Simulation summary

According to SCAN, rhombohedral boron carbide has an E_form of 0.0 eV/atom. In the lab, B4C (R-3m) shows a formation enthalpy of -71.1 kJ/mol (298.15 K).
According to revPBE, orthorhombic YCu2 in Imma, #74 has an E_form of -0.3 eV/atom.
According to rev-vdW-DF2, monoclinic Y2Mo4O15 in P2_1/c, #14 has an E_form of -2.5 eV/atom.
At the PBE0 level, baghdadite (Ca3ZrSi2O9) shows an E_form of -3.3 eV/atom.
According to HSE06+D3, orthorhombic CsErZnTe3 in Cmcm, #63 has an E_form of -1.3 eV/atom.
According to r²SCAN+D4, argyrodite (Ag8GeS6) has an E_form of -0.2 eV/atom. As measured, it has a formation enthalpy of -288 kJ/mol (at 298 K, by electromotive force measurements).
According to OFR2, cubic sodium sulphide has an E_form of -1.1 eV/atom. Experiment gives it a formation enthalpy of -364.8 kJ/mol (298 K).
According to r²SCANh, tetragonal LuAu2 in I4/mmm, #139 has an E_form of -0.9 eV/atom.
According to r²SCAN+rVV10, corrected for spin-orbit coupling, monoclinic Bi7O5F11 in C2, #5 has an E_form of -2.1 eV/atom.
At the vdW-DF2 level, orthorhombic CsYZnSe3 in Cmcm, #63 shows an E_form of -1.5 eV/atom.
According to HSE06, corrected for spin-orbit coupling, monoclinic WAl4 in Cm, #8 has an E_form of -0.2 eV/atom.
At the OFR2 level, BeTe in F-43m shows an E_form of -0.4 eV/atom.
At the AM05 level, tetragonal CeCu2Si2 in I4/mmm, #139 shows an E_form of -0.6 eV/atom.
According to r2SCAN meta-GGA, jalpaite (Ag3CuS2) has an E_form of -0.1 eV/atom.
At the DFT-LDA level, orthorhombic MgCr2O4 (magnesium chromite) in Cmcm, #63 shows an E_form of -2.4 eV/atom. In experiments on MgCr2O4 (Fd-3m), the formation enthalpy is -1786.1 kJ/mol (298 K).
According to r²SCANh, HoAu3 in Pmmn has an E_form of -0.8 eV/atom.